Calculated properties

Pb3ZrTi2O9 [Pmm2], (001) biaxial strain, ε = -1% | SevenNet-l3i5 (machine-learned potential) (remark: doubtful: it relaxed to a cell whose proportions differ from the given one's by over 8%) | energy relative to the unstrained cell 0.894 meV/atom | mean in-plane stress, positive in tension -1.024 GPa
SrCa2F6 [I4/mmm], (001) biaxial strain, ε = -2% | LDA | mean electron mass 0.60 m_e
FePtNi2 [Cmmm] | LDA (VWN) | net moment 1.08 μB/atom
SbB3N4 [P-6m2] | PET-OMat-S (machine-learned potential) (remark: doubtful: it includes the strain energy of another functional's geometry) | energy of formation 1.09 eV/atom
cubic lead hafnate, at a pressure of 3 GPa | PBE | mean electron mass 0.26 m_e
WS2 (tungsten disulfide), isolated sheet, +3% in-plane biaxial strain | HSE06 | computed smallest direct gap 2.063 eV
MgCdSSe [Pmm2], uniaxially strained by -1% along [010] | PBEsol | lattice constant a 4.166 Å | lattice constant b 4.126 Å | lattice constant c 17.66 Å | density 4.066 g/cm³ | mean distance to the nearest neighbour 2.516 Å | shortest distance from Mg to its first shell of neighbours 2.459 Å
Fe2PdPtNi4 [Pmm2] | PBEsol | net moment 1.17 μB/atom
WC-type niobium nitride [P-6m2] | PBEsol | density 8.328 g/cm³ | mean distance to the nearest neighbour 2.216 Å | lattice constant a 2.935 Å | lattice constant c 2.857 Å | shortest distance from Nb to another atom 2.216 Å; vs measured: a = 2.95, c = 2.772 Å (WC type, N-deficient, NbN0.80-NbN0.90); NbN (hexagonal): density 8.43 g/cm³
sapphire (alumina) | HSE06@PBE | computed smallest direct gap 7.978 eV; vs measured: band gap 9.0 eV (sapphire, 300 K)
Ga2Al3As5 [I-4m2], (001) biaxial strain, ε = -0.8% | GFN1-xTB (tight binding) | energy relative to the unstrained cell 0.740 meV/atom | mean in-plane stress, positive in tension -0.660 GPa
Ag9InSnBi [Amm2], under uniaxial strain of +1.5% in the [100] direction, other dimensions fixed | MACE-MPA-0 (machine-learned potential) | energy relative to the unstrained cell 1.064 meV/atom | uniaxial stress, positive in tension 1.122 GPa
Cu4In3AlO8 [C2/m], (001) biaxial strain, ε = -1.5% | vdW-DF-cx | computed band gap 0.58 eV
SnSiO4 [Cmmm] | PBE | volume 10.2 Å³/atom
NbWTe4, isolated sheet | PBEsol | lattice constant a 3.544 Å | lattice constant b 6.144 Å | mean distance to the nearest neighbour 2.735 Å | height between the outermost atoms 3.840 Å
Ti2CoCu [P4/mmm] | PBE (remark: doubtful: it includes the strain energy of another functional's geometry) | energy of formation -0.19 eV/atom
Ge2InSbTe5 [P3m1], -1.6% uniaxial strain along [1-100] | r2SCAN+rVV10 | lattice constant a 4.163 Å | lattice constant c 17.53 Å | density 6.367 g/cm³ | mean distance to the nearest neighbour 2.886 Å | shortest distance from In to its first shell of neighbours 2.883 Å | longest distance from In to its first shell of neighbours 3.099 Å; vs measured: unstrained Ge2InSbTe5 (trigonal, P-3m1): density 6.4356 g/cm³ (X-ray density from lattice parameters)
MgIn2S4 [Fd-3m] | PBEsol | lattice constant a 10.75 Å | density 4.084 g/cm³ | mean distance to the nearest neighbour 2.507 Å; vs measured: a = 10.687 Å (spinel), density 4.132 g/cm³ (spinel, X-ray density)
Sc2Ti2O7 [C2/m], (010) biaxial strain, ε = +0.75% | rigid-ion Morse (force field) | volume 13.3 Å³/atom
CoFe [Pm-3m], +3% uniaxial strain along [111] | WC | volume 11.2 Å³/atom; vs measured: unstrained CoFe (Pm-3m): volume 11.66 Å³/atom (diffraction)
InGa2As2Sb [Imm2], (001) biaxial strain, ε = +1% | PET-OMat-S (machine-learned potential) | volume 28.0 Å³/atom
Ca3SiTe [P-6m2] | PET-OMat-S (machine-learned potential) | bulk modulus 35 GPa
KLiCu2Te2 [P-3m1] | WC | hole mass (harmonic mean over directions) 0.249 m_e
Na6Cl5Br [Cmmm] | rev-vdW-DF2 | computed band gap 4.75 eV
HfGeSi2O8 [P3m1] | PBEsol | density 2.891 g/cm³ | mean distance to the nearest neighbour 1.659 Å | lattice constant a 5.569 Å | lattice constant c 9.308 Å | mean distance from the Hf site to its 4 nearest neighbours 1.906 Å
YScAlN3 [I4mm] | PBE | volume 12.0 Å³/atom
Pd4GeSi [Pmc21] | SevenNet-l3i5 (machine-learned potential) | volume 15.0 Å³/atom
AlPS4 (aluminum thiophosphate) [I222], (001) biaxial strain, ε = +0.8% | MACE-MPA-0+D3(BJ) (machine-learned potential) (remark: doubtful: it relaxed to a cell whose proportions differ from the given one's by over 8%) | volume 24.3 Å³/atom; vs measured: unstrained AlPS4 (P222): volume 23.99 Å³/atom (diffraction)
hcp lutetium | MS2 | density of states within about 0.2 eV of the Fermi level 1.552 states/eV per atom | mean Fermi velocity 3.263 10⁵ m/s
ice VIII (water) [I41/amd], (001) biaxial strain, ε = +1% | PBE+D3(BJ) | energy relative to the unstrained cell -0.069 meV/atom | mean in-plane stress, positive in tension 0.568 GPa
Ca2FeMoBi4 [P-4m2] | PBE | volume 26.6 Å³/atom
Ba3Hf2ZrO9 [P-3m1] | PBEsol | energy of formation -3.40 eV/atom